Computed values

1. Zn₃S₂Se in P2₁, no. 4, boron atom occupying a zinc lattice site (site 2 of 3), on 1 of 12 sublattice sites: DFT (r2SCAN) calculated largest energy gap near the Fermi level 2.200 eV, calculated electronic gap between occupied and empty levels 0.000 eV
2. Ga₃Al₃AsSb₅ in P3m1, no. 156, neutral gallium-on-aluminum antisite (site 3 of 3), calculated in a cell of 36 atoms: hybrid DFT (HSE06) calculated largest energy gap near the Fermi level 0.670 eV, calculated electronic gap between occupied and empty levels 0.670 eV
3. Bi₁₂SnO₂₀ in I23, no. 197, selenium atom occupying an oxygen lattice site (3-fold site), on 1 of 20 sublattice sites: DFT (r2SCAN) calculated largest energy gap near the Fermi level 2.433 eV, calculated electronic gap between occupied and empty levels 2.433 eV [experiment: undoped Bi12SnO20 (I23): band gap 2.86 eV (powder, 295 K, diffuse reflectance)]
4. Ga₃N₂P in I4̄m2, no. 119, neutral vacant gallium site (next to 4 N), calculated in a cell of 30 atoms: PBEsol+D3 calculated largest energy gap near the Fermi level 0.245 eV, calculated electronic gap between occupied and empty levels 0.000 eV
5. AgTe₃I in Pmna, no. 53, sulfur atom occupying a tellurium lattice site (3-fold site), on 1 of 24 sublattice sites: hybrid DFT (HSE06) calculated largest energy gap near the Fermi level 1.711 eV, calculated electronic gap between occupied and empty levels 1.711 eV
6. PdSnSe₄ in C2/m, no. 12, neutral vacant selenium site (next to 1 Pd and 2 Sn), calculated in a cell of 36 atoms: HSE06+D3(BJ) calculated largest energy gap near the Fermi level 0.478 eV, calculated electronic gap between occupied and empty levels 0.478 eV
7. lithium iodate in P3, no. 143: HSEsol calculated largest energy gap near the Fermi level 5.142 eV, calculated electronic gap between occupied and empty levels 5.142 eV [experiment: LiIO3 (P63): band gap 4.0 eV (room-temperature experimental gap)]
8. Sn₂Pt₂SSe₇ in P1, no. 1: HSE12s calculated largest energy gap near the Fermi level 0.993 eV, calculated electronic gap between occupied and empty levels 0.993 eV
9. HfGeN₂O in Cm, no. 8: SOGGA11 calculated largest energy gap near the Fermi level 2.614 eV, calculated electronic gap between occupied and empty levels 2.614 eV
10. Ga₃PAsSb in P3m1, no. 156: hybrid DFT (HSE06) calculated largest energy gap near the Fermi level 0.394 eV, calculated electronic gap between occupied and empty levels 0.394 eV
11. Cs2SrSn2S4 in C2/m: DFT (LDA) calculated largest energy gap near the Fermi level 0.829 eV, calculated electronic gap between occupied and empty levels 0.829 eV
12. In₃Ga₅P₂As₆ in P1, no. 1, beryllium atom occupying a gallium lattice site (site 1 of 5), on 1 of 10 sublattice sites: hybrid DFT (HSE06) calculated largest energy gap near the Fermi level 0.912 eV, calculated electronic gap between occupied and empty levels 0.000 eV
13. Cd₃Hg₃S₄Se₂ in P3m1, no. 156: hybrid DFT (HSE06) calculated largest energy gap near the Fermi level 0.678 eV, calculated electronic gap between occupied and empty levels 0.678 eV
14. MgMn₄O₈ in C2, no. 5: hybrid DFT (HSE06) calculated largest energy gap near the Fermi level 2.693 eV, calculated electronic gap between occupied and empty levels 2.693 eV, highest spin magnetic moment among all atomic sites 3.438 Bohr magnetons
15. fergusonite lanthanum niobate, lead atom occupying a niobium lattice site, on 1 of 4 sublattice sites: DD-PBE0 calculated largest energy gap near the Fermi level 3.393 eV, calculated electronic gap between occupied and empty levels 0.680 eV, net spin magnetisation per cell 1 Bohr magnetons, highest spin magnetic moment among all atomic sites 0.293 Bohr magnetons [experiment: undoped LaNbO4 (monoclinic fergusonite, C2/c): band gap 4.35 eV (powder, UV-vis diffuse reflectance)]
16. Mo₂SSeTe₂, neutral vacant selenium site in a sheet, calculated in a cell of 36 atoms: DFT (LDA) calculated largest energy gap near the Fermi level 0.810 eV, calculated electronic gap between occupied and empty levels 0.810 eV